We ran PBE0@PBE on 4H-GeC and found that its calculated minimum direct band gap is 4.885 eV.
We ran PBEsol+U on Sr2TiSnO6 in Fm-3m and found that its calculated minimum direct band gap is 3.203 eV.
When GaN is calculated with GW (G₀W₀@PBE), the calculated minimum direct band gap is 2.919 eV. Experimentally, it has a band gap of 3.4 eV (wurtzite, optical).
When Sr2CdP2 in Ibam is calculated with mBJ, the calculated minimum direct band gap is 1.734 eV.
We ran mBJ on GaAlN2 in Pmn21 and found that its calculated minimum direct band gap is 3.818 eV.
When MgBiSbSe4 in C2/m (-1% uniaxial strain along [100]) is calculated with DFT-PBE, the calculated minimum direct band gap is 1.078 eV.
When a two-dimensional structure of ordered In0.5Ga0.5Se is calculated with HSE06@PBE, the calculated minimum direct band gap is 2.527 eV.
When ScInSi2O7 in C2 (+2% biaxial strain in the (010) plane) is calculated with r2SCAN+rVV10, the calculated minimum direct band gap is 4.174 eV.
We ran DFT-HSE06 on 1T-HfS2 and found that its calculated minimum direct band gap is 2.687 eV.
When CuGaO2 in R-3m (on the lattice of CuAlO2) is calculated with SCAN, the calculated minimum direct band gap is 2.714 eV. In the lab, unstrained CuGaO2 (Pna21) shows a band gap of 1.47 eV (powder, diffuse reflectance absorption edge).
We ran DFT-HSE06 on HfNF in F-43m and found that its calculated minimum direct band gap is 5.581 eV.
When ordered Hf0.75Zr0.25O2 in Amm2 is calculated with PBE0, the calculated minimum direct band gap is 6.959 eV.
When ordered Hf0.5Zr0.5Se2 in Pmmn is calculated with DFT-r2SCAN, the calculated minimum direct band gap is 0.627 eV.
When cubic perovskite BaZrO3 (+0.8% biaxial strain in the (110) plane) is calculated with GW (G₀W₀@LDA), the calculated minimum direct band gap is 4.926 eV. In the lab, unstrained BaZrO3 (cubic perovskite, Pm-3m) shows a smallest direct gap of 5.3 eV (Gamma-Gamma).
When ordered Ga0.2Al0.8P in Imm2 is calculated with PBE0@PBE, the calculated minimum direct band gap is 2.934 eV.
When Ba2ZrTiO6 in Fm-3m is calculated with TPSS, the calculated minimum direct band gap is 2.418 eV.
When Cu2InAlSe4 in P-3m1 is calculated with DFT-PBE, the calculated minimum direct band gap is 0.637 eV.
When ordered InCl0.5I0.5 in P4/mmm is calculated with HSE06@PBE, the calculated minimum direct band gap is 1.269 eV.
We ran r2SCAN+rVV10 on ordered Sc0.5Ga0.5N in P3m1 and found that its calculated minimum direct band gap is 2.646 eV.
We ran SCAN on cubic Li3Bi in Fm-3m and found that its calculated minimum direct band gap is 1.139 eV.
We ran DFT-PBEsol on ScCu2InS4 in I-4 (-0.75% biaxial strain in the (100) plane) and found that its calculated minimum direct band gap is 1.186 eV.
When a sheet of NbWReS6 (+1.2% biaxial strain in its plane) is calculated with DFT-PBE, the calculated minimum direct band gap is 1.289 eV.
When Pb2ZrTiO6 in P4/mmm (at 2.5 GPa) is calculated with DFT-PBE, the calculated minimum direct band gap is 2.265 eV.
When PbCd5Se6 in P3m1 is calculated with revPBE, the calculated minimum direct band gap is 1.023 eV.